First-principles data

hybrid DFT (HSE06) run on trigonal Al3P2Sb [P3m1] finished: calculated E_g^dir = 1.355 eV
DFT (LDA) run on rhombohedral Bi2GeSe2Te2 [R3m] finished: calculated E_g^dir = 0.218 eV
HSE06@PBE run on hexagonal Ge3N8Si3 [P-6], (0001) in-plane biaxial strain of -2% finished: calculated E_g^dir = 4.803 eV
HSE06@PBE run on Mg4SeTe3 [P-4m2], +1.5% biaxial strain in the (100) plane finished: calculated E_g^dir = 2.816 eV
HSEsol run on trigonal Ge2SbScTe5 [P3m1], same cell size and shape as Ge2SbAlTe5 finished: calculated E_g^dir = 0.609 eV
DFT (r2SCAN) run on hexagonal MoS4W [P-6m2] finished: calculated E_g^dir = 1.708 eV [experimental value: MoS4W (alloy, P63/mmc): smallest direct gap = 1.85 eV (photoluminescence)]
DFT-PBE run on monoclinic O4SiTi [C2] finished: calculated E_g^dir = 3.868 eV
hybrid DFT (HSE06) run on rhombohedral MgS4Zn3 [R-3m] finished: calculated E_g^dir = 1.574 eV [experimental value: Zn0.75Mg0.25S (alloy, P63mc): band gap = 3.95 eV (film, 300 K, optical transmission)]
hybrid DFT (HSE06) run on P4S5 [P21/m], at 2 GPa finished: calculated E_g^dir = 3.065 eV
rVV10 run on LaYO3 [P-3m1], +3% biaxial strain in the (0001) plane finished: calculated E_g^dir = 3.753 eV
GW (G0W0 from PBE) run on 2H-S2Sn, at a pressure of 1.5 GPa finished: calculated E_g^dir = 2.450 eV [experimental value: S2Sn (P-3m1) at ambient pressure: smallest direct gap = 2.88 eV (optical measurement)]
DFT (r2SCAN) run on orthorhombic O5Ta2 [Cmmm], initial space group Cmmm finished: calculated E_g^dir = 3.322 eV [experimental value: O5Ta2 (Amm2): band gap = 4.0 eV (powder, diffuse reflectance)]
HSE06@PBE run on orthorhombic GeO4Sn [Cmmm], uniaxial strain ε = +1.5% along [010] finished: calculated E_g^dir = 2.272 eV
hybrid DFT (HSE06) run on rock salt SrTe [Fm-3m] finished: calculated E_g^dir = 3.065 eV [experimental value: smallest direct gap = 3.6 eV (optical spectroscopy)]
HSE06@PBE run on Ga2SSe, 2D slab finished: calculated E_g^dir = 2.958 eV
GW (G0W0 from PBE) run on LiI [Fm-3m] finished: calculated E_g^dir = 6.266 eV [experimental value: band gap = 5.9 eV]